First-principles data

Sc3Rh2Pt (space group P4/mmm), (101) surface, 9.1 Å film
functional: DFT-PBEsol
density of states within about 0.2 eV of the Fermi level: 0.503 states/eV per atom

Co₅Ni (space group P6̄2m)
functional: DFT-HSE06
calculated band gap: 0.00 eV

Zn2SnSe4 (space group P-42m), neutral Sn vacancy, 28-atom cell
functional: DFT-HSE06
calculated widest gap near the Fermi level: 1.595 eV
calculated gap between filled and empty levels: 1.595 eV

Sc₃Ga (space group Pm3̄m), (3 1 1) slab, slab thickness = 7.8 Å
functional: HSE12s
remark: doubtful: it includes the strain energy of another functional's geometry
surface energy: 1.32 J/m²

Ca2BeN2 (space group I4/mmm), C substituting for N, 1 in 10
functional: DD-r2SCANH
calculated gap between filled and empty levels: 0.000 eV
net spin moment of the cell: 1 μB
largest spin moment on one atom: 0.368 μB

NpB₁₂ (space group Fm3̄m)
functional: DFT-r2SCAN
density of states within about 0.4 eV of the Fermi level: 0.327 states/eV per atom
spin polarisation near the Fermi level: 66.77 %
largest spin moment on one atom: 3.431 μB

CsTlIn₂I₄ (space group P2/m), substitutional potassium on the cesium site, substitution level 1/4
functional: DFT-r2SCAN
lattice constant a: 8.755 Å
lattice constant b: 5.060 Å
lattice constant c: 8.822 Å
mean distance from the doped site to its 6 nearest neighbours: 3.527 Å
change in volume per atom: -1.755 %

Hf₁₀NiPd (space group C2/m)
functional: DFT-r2SCAN
density: 13.21 g/cm³
mean distance to the nearest neighbour: 2.829 Å
lattice constant a: 9.797 Å
lattice constant b: 6.557 Å
lattice constant c: 8.009 Å
β of the conventional cell: 107.7 °

Ca2RuH6 (space group Fm-3m)
functional: DFT-PBEsol
volume: 10.0 Å³ per atom

La₂Mg₅Si₃ (space group P4mm)
functional: DFT-r2SCAN
density of states within about 0.4 eV of the Fermi level: 0.377 states/eV per atom

SbAs (space group Imm2)
functional: HLE17
calculated band gap: 0.00 eV
experimental value: SbAs (R3m): band gap = 0 eV (metallic, no gap)

MgCdZnSe₂S (space group C2)
functional: HLE17
hole mass (harmonic mean over directions): 0.569 m_e

Sn₄S₃Se₂Te₃ (space group Cm), substitutional gallium on the tin site (next to 3 S, 2 Se and 1 Te), substitution level 1/8
functional: MACE-MPA-0 (machine-learned potential)
substitution energy: 0.02 eV

Co₃B (space group I4̄2m)
functional: DFT-r2SCAN
density of states within about 0.4 eV of the Fermi level: 0.737 states/eV per atom
spin polarisation near the Fermi level: -52.77 %
largest spin moment on one atom: 1.719 μB
experimental value: Co3B (Pnma): ordered moment = 1.116 μB (for Co, saturation magnetization)

La₆ZnBi₂ (space group P6̄2m), (101̄0) slab, slab thickness = 7.5 Å
functional: r2SCAN+D3(BJ)
work function: 2.58 eV

HfSn₂S₄Se₂ (space group C2/m), sheet, number of layers: 2
functional: HSE12s
calculated smallest direct gap: 1.630 eV
hole mass (harmonic mean over directions): 0.260 m_e